{"formula": "Ba2CrTcO6", "sg": "Fm-3m", "xc": "r2SCAN+U", "volume [Å³/atom]": 12.7}
{"formula": "ferruccite (NaBF₄)", "sg": "Cmcm, No. 63", "xc": "r2SCAN0", "volume [Å³/atom]": 11.5, "experiment": "volume 12.11 Å³/atom (diffraction)"}